Simulation summary

crystal	symmetry	theory	remark	calculated Eg [eV]	experimental value
CuTi₂TaS₆	R-3, #148	r2SCAN+rVV10	-	0.0	-
Ca₂(PO₄)I	Pbcm, #57	evGW0	-	7.0	-
CaNiAl₄Si₂	P-3m1, #164	DFT (r2SCAN)	-	0.0	-
WTe2	P63/mmc	HSE06+D3	-	1.0	WTe2 (1T', 6-layer polytype): band gap = 0.06 eV (quantum spin Hall monolayer on bilayer graphene/6H-SiC, scanning tunneling spectroscopy)
PbSb2F12	Pa-3	r2SCAN+rVV10	-	5.8	-
Ca2PCl	Fd-3m	hybrid DFT (HSE06)	-	2.2	-
Ce₂CoGe	Amm2, #38	DFT (r2SCAN)	-	0.0	-
SmNiSb	P6₃/mmc, #194	DFT (r2SCAN)	4f levels left out	0.0	-
thulium(III) sulfide	R-3c, #167	hybrid DFT (HSE06)	4f levels left out	3.4	Tm2S3 (cubic): band gap = 2.43 eV
L12 Pt₃Zn	-	DFT (r2SCAN)	-	0.0	-
La₈In₂N₅	Cmmm, #65	DFT-PBE	-	0.0	-
full-Heusler YPd₂Pb	-	r2SCAN+rVV10	-	0.0	band gap = 0 eV (BiF3 type, a metal, no gap)
SrSiO3	Pm-3m	hybrid DFT (HSE06)	-	4.8	-
CuGa5Se8	P-42m	DD-r2SCANH with spin-orbit coupling	-	1.6	-
delta-molybdenum mononitride	P6₃mc, #186	r2SCAN+rVV10	-	0.0	band gap = 0 eV (hexagonal, ordered, a metal, no gap)
CsCdPO4	I-4	r2SCAN+rVV10	-	3.7	-
LiYTe₂	P3m1, #156	hybrid DFT (HSE06)	-	2.0	-
Sn2SiO4	Ima2	hybrid DFT (HSE06)	-	3.1	-
TlPb₂O₂Cl₃	C2/m, #12	DD-r2SCANH with spin-orbit coupling	-	3.4	-
CsFe₂P₂	I4/mmm, #139	DFT-PBE	-	0.0	-
K₂MgTe₂	Ibam, #72	hybrid DFT (HSE06)	-	3.3	-
indium antimonate	P2₁/c, #14	hybrid DFT (HSE06)	-	2.8	-
NaScO₂	Fd-3m, #227	evGW0	-	6.9	-
alpha-ZrNCl	Pmmn	vdW-DF3-opt2	-	1.8	ZrNCl (R-3m): band gap = 2.5 eV